{"formula": "Ag₂InF₅", "sg": "Cmcm", "case": "(010)-plane biaxial strain: -0.5%", "xc": "GW (G0W0@HSE06)", "calculated minimum vertical band gap [eV]": 4.672}
{"formula": "Ba₂Hf₂ZrO₈", "sg": "C2/m", "xc": "PBE0", "calculated minimum vertical band gap [eV]": 6.526}
{"formula": "Mg2HgZnSe4", "sg": "R3m", "xc": "HSE", "calculated minimum vertical band gap [eV]": 1.536}
{"formula": "ordered In₀.₅Ga₀.₅P", "sg": "P3m1", "case": "under biaxial strain of +1.5% in the (0001) plane, other dimensions fixed", "experimental value": "unstrained In0.5Ga0.5P (alloy, F-43m): band gap = 1.9 eV (295 K)", "xc": "HSE", "calculated minimum vertical band gap [eV]": 1.292}
{"formula": "Mg2SnSe4", "sg": "Cmc21", "xc": "GW (G0W0@HSE06)", "calculated minimum vertical band gap [eV]": 1.580}
{"formula": "Al₂B₃P₄As", "sg": "R3m", "case": "(0001)-plane biaxial strain: -3%", "xc": "HSE", "calculated minimum vertical band gap [eV]": 2.036}
{"formula": "Sn6SSe4Te", "sg": "P3m1", "xc": "sX-LDA", "calculated minimum vertical band gap [eV]": 0.270}
{"formula": "Sr₂Ca₂Sb₂S", "sg": "I4/mmm", "xc": "PBEsol0", "calculated minimum vertical band gap [eV]": 2.336}